Simulation summary

At the HSE06 level, RhBiSe [P213] (at 1.5 GPa) shows a unit cell dimension a of 6.266 Å, a volumetric mass density of 10.55 g/cm3, an average distance from each atom to its closest neighbor of 2.576 Å, a min. Se–1NN distance of 2.529 Å, a longest Se–neighbour distance in the first coordination sphere of 2.721 Å and a relative volume change of -1.234 %. In the lab, RhBiSe (P213) at ambient pressure shows a = 6.283 Å. In the lab, RhBiSe (pyrite type, P213) at ambient pressure shows a density of 10.47 g/cm³ (298 K, ordered, X-ray density).
At the LDA level, Cu2ZnSi2 [C2/m] shows a density of states N(E) averaged over approximately E_F ± 0.2 eV of 0.282 states/eV per atom.
At the r2SCAN level, tetragonal Y4SnSiS2 [I-4m2, tetragonal] shows a mean atomic volume of 24.6 Å^3/atom.
According to SCAN, HfAgCuAl [F-43m] has a calculated electronic band gap of 0.00 eV.
At the r2SCAN level, rhombohedral CoAgCu5 [R3m, rhombohedral] shows a formation enthalpy of 0.13 eV/atom.
According to HSE06, HfTi3O8 [Immm] has a unit cell dimension a of 6.038 Å, a b-axis length of 6.540 Å, a c of 6.600 Å, a volumetric mass density of 5.735 g/cm3, an average distance from each atom to its closest neighbor of 1.953 Å and a min. O–1NN distance of 1.928 Å.
At the r2SCAN level, trigonal Pb3ZnS2Se2 [P3m1, trigonal] shows a calculated electronic band gap of 1.27 eV.
According to r2SCAN, tetragonal PdZn8 [I4/mmm, tetragonal] has a volumetric mass density of 8.322 g/cm3, an average distance from each atom to its closest neighbor of 2.681 Å, a unit cell dimension a of 8.165 Å, a c of 3.768 Å and an avg. NN distance at the Zn site (12 neighbors) of 2.702 Å.